DFT results

tetragonal SnInCuTe4 [I-4] / MACE-MPA-0 (machine-learned potential) / formation energy from the elements -0.25 eV per atom
tetragonal WHf8 [I4/mmm] / vdW-DF3-opt1 / near-Fermi-level density of states (DOS, window half-width ≈ 0.2 eV) 1.516 states/eV per atom
orthorhombic C12H4N4S3 [Pna21] / DD-r2SCANH / theoretical direct gap Eg,dir 2.677 eV
trigonal Zn2TlNaP2 [P-3m1] / HSE06 hybrid DFT / theoretical band gap 1.04 eV
Cu3NiAl6 [Amm2] / DFT (PBEsol) / atomic volume 13.5 Å^3/atom
orthorhombic RuMo3Nb4 [Pmmm], (001) plane strained biaxially by +2%, remaining dimensions unchanged / DFT (PBEsol) / theoretical band gap 0.00 eV
Heusler Ni2MnSb, -1% [001] uniaxial strain / PET-OMat-S (machine-learned potential) / atomic volume 13.9 Å^3/atom [lab value: unstrained Ni2MnSb (Fm-3m): volume 13.50 Å³/atom (diffraction)]
orthorhombic CuC2N3 [Pnma], 8 GPa / r2SCAN meta-GGA / unit cell dimension a 15.14 Å / lattice constant b 3.086 Å / unit-cell parameter c 5.393 Å / crystallographic density Dx 3.415 g/cm³ / mean NN distance 1.297 Å / min. C–1NN distance 1.169 Å
Cr2NbTe6 [P-31m] / SCAN+rVV10 (remark: not the ground state) / near-Fermi-level density of states (DOS, window half-width ≈ 0.2 eV) 0.359 states/eV per atom / degree of spin polarisation around EF 17.66 % / highest spin magnetic moment among all atomic sites 3.019 μ_B
cubic Pt3Ta [Fm-3m] / HISS / lowest optical-branch frequency at the BZ center (negative for an imaginary mode) 86.52 cm^-1
zinc blende CuCl / GFN1-xTB (tight binding) / modulus of rigidity (Hill average) 12.63 GPa / VRH Young's modulus 35.40 GPa / second-order elastic constant C11 69.53 GPa / second-order elastic constant C12 54.81 GPa / second-order elastic constant C44 18.14 GPa [lab value: shear modulus 8.9 GPa, Young's modulus 24.8 GPa, C11 45.4 GPa (sphalerite), C12 36.3 GPa (cubic, single crystal, 298 K), C44 15.35 GPa (sphalerite)]
monoclinic Zn2CsI5 [C2] / DFT (PBEsol) / Debye temperature from elastic constants 92.33 K
Cd2GaBiO6 [R3] / r2SCAN meta-GGA / theoretical band gap 0.44 eV
monoclinic PbCu4GeS4Se2 [Cm] / DFT (PBEsol) / atomic volume 20.2 Å^3/atom
orthorhombic ordered Sn0.4Ge0.6Se [Immm], (001) biaxial strain, ε = +3% / PET-MAD-S 1.6 (machine-learned potential) / atomic volume 25.3 Å^3/atom
AuAlS2 [P42/m] / DFT (PBEsol) (remark: doubtful: it relaxed to a cell whose proportions differ from the given one's by over 8%) / second-order elastic constant C13 8.51 GPa / second-order elastic constant C33 73.19 GPa / second-order elastic constant C44 6.34 GPa / Hill-averaged Poisson ratio 0.245 / longitudinal sound speed in the polycrystalline material 2.205 km/s / transverse wave speed cT in a polycrystalline solid 1.282 km/s